Computed values

r2SCAN gives gallium-site cadmium in SC16 GaAs (substituted fraction x = 1/16) a lattice constant a of 6.981 Å, a mean distance from the doped site to its 4 nearest neighbours of 2.638 Å and a change in volume per atom of 0.829 %.
r2SCAN predicts that F substituting for C in Ni3C in R-3c (1 in 8) has a lattice constant a of 4.588 Å, a lattice constant c of 12.84 Å, a mean distance from the doped site to its 6 nearest neighbours of 2.059 Å and a change in volume per atom of 1.794 %.
PBEsol gives manganese-site rhenium in Y$_{3}$Mn$_{2}$Ni$_{7}$ in C2/m (substituted fraction x = 1/6) a lattice constant a of 8.621 Å, a lattice constant b of 4.973 Å, a lattice constant c of 8.525 Å, a mean distance from the doped site to its 6 nearest neighbours of 2.483 Å and a change in volume per atom of 0.001 %.
r2SCAN predicts that bismuth-site phosphorus in Hf$_{6}$VBi$_{2}$ in P31m (substituted fraction x = 1/6) has a lattice constant a of 7.696 Å, a lattice constant c of 3.752 Å, a mean distance from the doped site to its 9 nearest neighbours of 2.845 Å and a change in volume per atom of -2.873 %.
r2SCAN gives Se substituting for O in LuCu6O8 in I4/mmm (1 in 16) a lattice constant a of 6.601 Å, a lattice constant c of 9.361 Å, a mean distance from the doped site to its 3 nearest neighbours of 2.199 Å and a change in volume per atom of 5.679 %.
r2SCAN gives tellurium-site iodine in ordered BeSe$_{0.5}$Te$_{0.5}$ in I$\bar{4}$2d (substituted fraction x = 1/16) a lattice constant a of 5.420 Å, a lattice constant c of 10.79 Å, a mean distance from the doped site to its 4 nearest neighbours of 2.605 Å and a change in volume per atom of 0.098 %.
r2SCAN gives gallium-site vanadium in Ti$_{2}$GaC MAX phase in P6$_{3}$/mmc (25% V doping) a lattice constant a of 3.042 Å, a lattice constant c of 13.48 Å, a mean distance from the doped site to its 12 nearest neighbours of 2.933 Å and a change in volume per atom of -0.793 %.
PBEsol gives cobalt-site manganese (site 2 of 2) in Co$_{2}$NiCuAl$_{4}$ in P4mm (substituted fraction x = 1/8) a lattice constant a of 2.851 Å, a lattice constant c of 11.62 Å, a mean distance from the doped site to its 8 nearest neighbours of 2.438 Å and a change in volume per atom of 0.405 %.
HSE06 gives Cs$_{2}$AgCl$_{3}$ in Pnma a lattice constant a of 13.44 Å, a lattice constant b of 4.634 Å and a lattice constant c of 13.92 Å. As measured, Cs2AgCl3 (Pnma) has a = 13.19, b = 4.57, c = 13.74 Å (diffraction, on the paper's own axes).
r2SCAN gives vanadium-site tantalum (site 2 of 3) in Ba$_{2}$V$_{3}$O$_{9}$ in P2$_{1}$ (substituted fraction x = 1/6) a lattice constant a of 8.241 Å, a lattice constant b of 6.039 Å, a lattice constant c of 9.356 Å, a mean distance from the doped site to its 4 nearest neighbours of 1.850 Å and a change in volume per atom of 1.660 %.
PBEsol gives Mn$_{2}$TiS$_{4}$ in Cm a lattice constant a of 11.91 Å, a lattice constant b of 3.199 Å, a lattice constant c of 5.717 Å, a density of 4.824 g/cm³, a mean distance to the nearest neighbour of 2.266 Å and a β of the conventional cell of 115.4 °.
r2SCAN gives aluminum-site germanium (next to 10 Al and 3 Co) in Co$_{2}$Al$_{5}$ in P6$_{3}$/mmc (substituted fraction x = 1/20) a lattice constant a of 7.611 Å, a lattice constant c of 7.521 Å, a mean distance from the doped site to its 13 nearest neighbours of 2.801 Å and a change in volume per atom of 0.205 %.
r2SCAN gives gold-site cadmium (6-fold site) in Ni$_{2}$AuIn$_{2}$ in P3m1 (substituted fraction x = 1/6) a lattice constant a of 4.323 Å, a lattice constant c of 10.52 Å, a mean distance from the doped site to its 6 nearest neighbours of 2.640 Å and a change in volume per atom of 0.523 %.
r2SCAN+D3(BJ) gives selenium-site bismuth (site 1 of 3) in TaW$_{3}$Se$_{6}$Te$_{2}$ in Pmm2 (8.33% Bi doping) a lattice constant a of 3.415 Å, a lattice constant b of 13.32 Å, a lattice constant c of 5.926 Å, a mean distance from the doped site to its 3 nearest neighbours of 2.845 Å and a change in volume per atom of 1.344 %.
r2SCAN predicts that titanium-site hafnium in TiRhCu$_{4}$ in F$\bar{4}$3m (substituted fraction x = 1/4) has a lattice constant a of 6.720 Å, a mean distance from the doped site to its 16 nearest neighbours of 2.836 Å and a change in volume per atom of 1.224 %.
r2SCAN predicts that LaYCu2 in P4/mmm has a lattice constant a of 5.051 Å and a lattice constant c of 3.513 Å.
r2SCAN predicts that Pd$_{2}$NiTe$_{6}$ in P$\bar{3}$1m has a lattice constant a of 6.937 Å, a lattice constant c of 5.310 Å, a density of 7.783 g/cm³, a mean distance to the nearest neighbour of 2.621 Å and a shortest distance between two atoms of 2.594 Å.
r2SCAN predicts that Mg$_{2}$C$_{3}$ in C2/m has a lattice constant a of 4.773 Å, a lattice constant b of 4.678 Å and a lattice constant c of 5.012 Å. Measurements on it find a = 4.831, b = 4.7 Å (synchrotron powder X-ray diffraction, on the paper's own axes).
r2SCAN gives titanium-site tungsten in ScTiO in P4/nmm (substituted fraction x = 1/8) a lattice constant a of 3.201 Å, a lattice constant c of 7.736 Å, a mean distance from the doped site to its nearest neighbour of 2.258 Å and a change in volume per atom of -0.340 %.
PBEsol predicts that H substituting for O (site 2 of 2) in PdSO4 in C2/c (1 in 32) has a lattice constant a of 7.347 Å, a lattice constant b of 6.379 Å, a lattice constant c of 7.589 Å, a mean distance from the doped site to its nearest neighbour of 1.565 Å and a change in volume per atom of 0.379 %.
HSE06 gives Sn substituting for Si (site 5 of 5) in CaSi2O5 in P-1 (1 in 8) a lattice constant a of 6.740 Å, a lattice constant b of 7.364 Å, a lattice constant c of 7.654 Å, a mean distance from the doped site to its 4 nearest neighbours of 1.927 Å and a change in volume per atom of 5.737 %.
r2SCAN gives iridium-site platinum in IrRh$_{2}$Zn in I4/mmm (substituted fraction x = 1/8) a lattice constant a of 3.822 Å, a lattice constant c of 7.554 Å, a mean distance from the doped site to its 12 nearest neighbours of 2.703 Å and a change in volume per atom of 0.233 %.
HSE06 predicts that francium-site rubidium in FrLiMgTe$_{2}$ in I$\bar{4}$m2 (substituted fraction x = 1/5) has a lattice constant a of 4.654 Å, a lattice constant c of 15.87 Å, a mean distance from the doped site to its 8 nearest neighbours of 4.049 Å and a change in volume per atom of -1.278 %.
r2SCAN predicts that cobalt-site aluminum in Ti$_{2}$CoIn in P$\bar{1}$ (substituted fraction x = 1/6) has a lattice constant a of 3.126 Å, a lattice constant b of 6.490 Å, a lattice constant c of 6.904 Å, a mean distance from the doped site to its 9 nearest neighbours of 2.651 Å and a change in volume per atom of 1.682 %.